DFT results

formula & space group & system & functional & volume [Å^3/atom] & experiment \\
\hline
rhombohedral ordered HfSi1.5Ge0.5C2 & R3m & at 6 GPa & HISS & 14 & - \\
rhombohedral MnHfBr6 & R-3 & - & DFT-PBEsol & 28 & - \\
tetragonal AgCu2Zn4 & I4/mmm & - & DFT-PBEsol & 14 & - \\
orthorhombic BaIn2Te4 & Cccm & - & DFT-PBEsol & 37 & - \\
Al4SeS3Cl4 & P1 & - & HSE06+D3 & 26 & - \\
rhombohedral Hf3N4 (trihafnium tetranitride) & R-3m & - & DFT-PBEsol & 12 & Hf3N4 (I-43d): volume = 10.75 Å³/atom (diffraction) \\
orthorhombic ZrAuCuSn & Pmmm & - & SCAN & 18 & - \\
monoclinic CsKAuAs & P2_1/m & at 2 GPa & DFT-r2SCAN & 31 & - \\
orthorhombic In3PAs2 & Cmc2_1 & - & DFT-PBEsol & 27 & - \\
Zr8Co2NiPd & P422 & - & HSE03 & 19 & - \\
tetragonal RhPt & P4/mmm & - & MS-PBEl & 14 & - \\
Cd4HgS5 & I-4m2 & - & DFT (LDA) & 24 & - \\